DFT results

crystal  space group  case  experimental value  method  remark  result
argyrodite Li$_6$PO$_5$Br  -  -  -  PBEsol  -  bulk modulus K 64 GPa
Al  Pm$\bar{3}$n  -  Al (Fm-3m): bulk modulus = 75 GPa (adiabatic)  EAM (force field)  -  bulk modulus K 108 GPa
Pd$_5$PbAs  P4/mmm  -  -  HSE06  -  electronic DOS in a window of about ±0.2 eV centered on the Fermi energy 0.296 states/eV per atom
Pb2HgS2Te  Cm  -  -  PBEsol  -  bulk modulus K 33 GPa
Mn$_3$Pt  Pm$\bar{3}$m  spins parallel  Mn3Pt (Pm-3m): ordered moment = 3 μB (for Mn, give or take 0.3, at 77 K, by neutron diffraction, on a powder)  r2SCAN  -  electronic DOS in a window of about ±0.2 eV centered on the Fermi energy 0.748 states/eV per atom; average v$_F$ 3.300 10⁵ m/s; electron spin polarization in an energy window around E$_F$ -62.53 %; largest atomic spin magnetic moment 3.940 μB
TaTiMn4B2  Amm2  +1.6% uniaxial strain along [100]  -  SOGGA  -  magnetic moment per atom 0.15 μB/atom
Sc$_5$Pt$_4$Sn  P4/mmm  +2.4% uniaxial strain along [100], other dimensions held  -  r2SCAN  -  mean NN distance 2.895 Å; minimum distance from Sc to its nearest neighbors 2.851 Å; first-shell Sc bond distance (max.) 3.348 Å
Nb$_6$MoRu  I4/mmm  -  -  PET-OMAD-S (machine-learned potential)  -  volume per atom 16.7 Å3/atom
Co$_4$PtNi  P$\bar{6}$m2  -  -  MS-B86bl  -  magnetic moment per atom 1.37 μB/atom
Ba2YZrO6  C2/m  +2.25% biaxial strain in the (010) plane  -  SCAN  -  electronic DOS in a window of about ±0.2 eV centered on the Fermi energy 0.978 states/eV per atom
CaB2Se4  I4/m  -  -  HSE06  -  theoretical E$_g$ (direct) 3.281 eV; harmonic mean of the directional hole effective masses 0.708 m0
ordered Hf$_{0.75}$Zr$_{0.25}$Ru  C2/m  -  -  BLYP  -  electronic DOS in a window of about ±0.4 eV centered on the Fermi energy 0.347 states/eV per atom
quaternary Heusler CrFeCoGe  -  -  -  MACE-MPA-0 (machine-learned potential)  -  bulk modulus K 182 GPa
La$_3$Ni$_2$S$_6$  I4/mmm  -  -  LDA  -  electronic DOS in a window of about ±0.4 eV centered on the Fermi energy 0.663 states/eV per atom
AgCdGaTe$_2$Se  Cc  -3% biaxial strain in the (100) plane  -  MACE-MPA-0 (machine-learned potential)  -  E$_{strained}$ − E$_{unstrained}$ 12.80 meV atom⁻¹; mean in-plane stress (negative in compression) -2.188 GPa
CaY$_3$Al$_8$  R3m  -2% biaxial strain in the (0001) plane  -  r2SCAN  -  lattice parameter a 5.464 Å; c 27.55 Å; mass density 3.655 g/cm³; mean NN distance 2.894 Å; minimum distance from Al to its nearest neighbors 2.723 Å; first-shell Al bond distance (max.) 2.804 Å
GeBi$_2$Te$_4$  R3m  R3m order with 20% unlike pairs  -  rev-vdW-DF2  -  energy relative to the R$\bar{3}$m ordering with 40% unlike pairs 12.02 meV atom⁻¹
MgScCuZn  P-43m  -  -  r2SCAN  doubtful  energy relative to the F$\bar{4}$3m ordering 53.33 meV atom⁻¹
Hf2VS4Te2  P3m1  -  -  r2SCAN+D3(BJ)  -  formation energy from the elements -1.34 eV/atom
Al$_3$BP$_4$  Amm2  -  -  HSE06  -  theoretical band gap 1.66 eV
In$_2$B$_4$PSb$_5$  P3m1  -0.75% biaxial strain in the (0001) plane  -  r2SCAN+rVV10  doubtful  E$_{strained}$ − E$_{unstrained}$ 0.156 meV atom⁻¹
Ge$_2$H$_2$Cl$_4$  P2$_1$/c  -  -  evGW0@r2SCAN  -  theoretical E$_g$ (direct) 7.375 eV
Sr$_3$Cu$_2$O$_5$  Immm  -  -  r2SCAN  -  theoretical band gap 0.00 eV
Ti$_2$RuNi$_2$Ag$_5$  P4/mmm  -  -  PET-OMat-S (machine-learned potential)  -  formation energy from the elements 0.27 eV/atom